Formula & Space group & System & Method & Remark & Volume [Å³/atom] & experimental value \\
\hline
BaMg₂AgSi & I4mm, No. 107 & (001) biaxial strain, ε = +2% & PBEsol & - & 24.9 & - \\
Pb₄SbBr₅ & C2/m, No. 12 & - & r2SCAN & - & 37.1 & - \\
LiLa2NbO6 & R3 & - & PBE0 & - & 12.6 & - \\
TaNb₄P₅ & R-3m, No. 166 & under 6 GPa pressure & rev-vdW-DF2 & - & 15.7 & - \\
ZnSiP₂ & Pna2₁, No. 33 & - & MACE-MPA-0 (machine-learned potential) & - & 19.7 & - \\
Ti2CdI4 & C2/m & +1.6% biaxial strain in the (001) plane & PBEsol & - & 32.9 & - \\
BaGdGe₂ & Cmcm, No. 63 & - & PET-OMat-S (machine-learned potential) & - & 28.9 & - \\
InGaS₃ & Cmc2₁, No. 36 & -0.5% uniaxial strain parallel to [001] & r²SCAN+D3(BJ) & - & 22.2 & - \\
Re₃Si & Fm-3m, No. 225 & - & HSE06 & - & 13.9 & - \\
Nb3Pb2 & P4/mbm & - & PBEsol & - & 20.4 & - \\
LaPdSb & P6₃/mmc, No. 194 & - & PET-MAD-S 1.6 (machine-learned potential) & - & 25.6 & - \\
MnSn₂ & I4/mcm, No. 140 & +0.8% uniaxial strain parallel to [001] & PBEsol & - & 18.8 & unstrained MnSn2 (I4/mcm): volume = 19.94 Å³/atom (157 K, diffraction) \\
ZnAuAg₃ & Cm, No. 8 & Cm chemical order, 56% hetero-pairs & PBEsol & - & 16.2 & - \\
B₅AlN₄P₂ & R3, No. 146 & - & GFN1-xTB (tight binding) & - & 9.2 & - \\
Zr2S3 & C2/m & -2.25% uniaxial strain along [100] & r2SCAN & - & 20.3 & - \\
Ta₂O₅ & C2/m, No. 12 & under 3 GPa pressure & TM & - & 13.4 & Ta2O5 (Pmmm) at ambient pressure: volume = 12.73 Å³/atom (diffraction) \\
h-ZrRuP & P-62m & +1% biaxial strain in the (11-20) plane & PBEsol & - & 15.1 & - \\
C₂Si₃ & Imma, No. 74 & under 1.5 GPa pressure & MEAM (force field) & doubtful: it relaxed to a cell whose proportions differ from the given one's by over 8% & 12.5 & - \\
Nb2GeSe2 & R-3m & - & rev-vdW-DF2 & - & 20.6 & - \\
GaAlP2 & P3m1 & - & r2SCAN & - & 20.4 & - \\
NaBe₄As₂P & C2/m, No. 12 & - & r2SCAN & - & 15.4 & - \\
MgZn₃S₂Se₂ & Pmm2, No. 25 & - & PET-MAD-S 1.6 (machine-learned potential) & - & 21.9 & - \\
C₂H₁₂Ga₂N₂ & P2₁/c, No. 14 & - & HSE06+D3(BJ) & - & 9.4 & - \\
TiPt₈ & I4/mmm, No. 139 & -3% uniaxial strain parallel to [110] & r2SCAN & - & 15.1 & unstrained TiPt8 (I4/mmm): volume = 14.96 Å³/atom (diffraction) \\